1. Ti₂CrPt (space group Fm3̄m): PET-OMat-S (machine-learned potential) bulk modulus 182 GPa
2. Si₂GeO₆ (space group C2), (001) plane strained biaxially by +1.5%: PBE lattice constant a 8.935 Å, lattice constant b 5.073 Å, lattice constant c 5.540 Å, density 2.973 g/cm³, mean distance to the nearest neighbour 1.646 Å, shortest distance from Si to its first shell of neighbours 1.629 Å
3. W₄FeNiB₄ (space group C2/m), (100) plane strained biaxially by -1.5%: PBE theoretical band gap 0.00 eV
4. Mn3FeC3 (space group Cmcm): PBE lattice constant a 2.914 Å, lattice constant b 7.881 Å, lattice constant c 10.27 Å
5. GaAlNP (space group Pmm2), uniaxial [100] strain of -0.5%: MACE-MPA-0 (machine-learned potential) energy relative to the unstrained cell 0.132 meV/atom, uniaxial stress, positive in tension -0.553 GPa
6. MgZn2In2O6 (space group R3m): PBEsol hole mass (harmonic mean over directions) 1.171 m_e
7. YInN₂ (space group R3̄m): PBE (remark: without LO-TO splitting) highest zone-center phonon 528 cm⁻¹
8. Ta₃MoS₇Se (space group P3m1): r2SCAN+D3(BJ) (remark: doubtful) density of states within about 0.4 eV of the Fermi level 0.460 states/eV per atom
9. anatase TiO₂ (space group I4₁/amd): TPSS theoretical smallest direct gap 2.566 eV; vs expt.: smallest direct gap = 3.5 eV (anatase)
10. Na6CTe (space group P-6m2), on the lattice of Na6CSe: LDA theoretical band gap 0.00 eV
11. NiAs-type MoN (space group P6₃/mmc), uniaxial [0001] strain of -3%: PBEsol density of states within about 0.2 eV of the Fermi level 0.463 states/eV per atom, mean Fermi velocity 6.918 10⁵ m/s, energy relative to the unstrained cell 19.47 meV/atom, uniaxial stress, positive in tension -21.06 GPa
12. MgCdZn₂O₄ (space group P3m1), (0001) plane strained biaxially by -1.5%: PET-OMAD-S (machine-learned potential) energy relative to the unstrained cell 3.163 meV/atom, mean in-plane stress, positive in tension -2.701 GPa
13. IrWO₅ (space group Amm2): MACE-MPA-0 (machine-learned potential) volume 13.7 Å³ per atom
14. TiCo (space group Pm3̄m): r²SCAN (remark: not the ground state) elastic Debye temperature 507.3 K; vs expt.: Debye temperature = 400 K (from elastic constants, quoted from Siethoff)
15. GaS (space group R3̄m), (0001) plane strained biaxially by -2.4%: SevenNet-0+D3(BJ) (machine-learned potential) energy relative to the unstrained cell 10.71 meV/atom, mean in-plane stress, positive in tension -3.508 GPa
16. HfZr₂SiO₈ (space group Pm): PBE0@PBE theoretical smallest direct gap 5.520 eV
17. Co₃Ni₄Cu (space group P2/m): optB88-vdW (remark: doubtful: it includes the strain energy of another functional's geometry) formation energy 0.05 eV per atom
18. TiTaWVC₂ (space group Pm), uniaxial [100] strain of +0.75%: r²SCAN longest distance from V to its first shell of neighbours 2.101 Å, mean transverse strain -0.159 %
19. MoWCo4 (space group P-6m2): EAM (force field) (remark: without LO-TO splitting) highest zone-center phonon 413 cm⁻¹
20. GeTe (space group P6₃mc): HSE06@PBE theoretical band gap 0.78 eV; vs expt.: GeTe (amorphous): optical gap = 0.7 eV (amorphous)
21. Sr₃ZrSn₂O₉ (space group Cmmm), (010) plane strained biaxially by +2%: PBEsol lattice constant a 5.885 Å, lattice constant b 17.07 Å, lattice constant c 4.184 Å, density 5.812 g/cm³, mean distance to the nearest neighbour 2.202 Å, shortest distance from Sr to its first shell of neighbours 2.775 Å
22. GaAlAs2 (space group P3m1): GW (G0W0 from PBEsol) theoretical band gap 1.52 eV
23. Co3Cu (space group I4/mmm), +1.6% biaxial strain in the (110) plane: PBEsol (remark: doubtful) energy relative to the unstrained cell 5.923 meV/atom
24. RhCo (space group P6̄m2), (0001) plane strained biaxially by -2%: PBE strain normal to the (0001) plane 1.202 %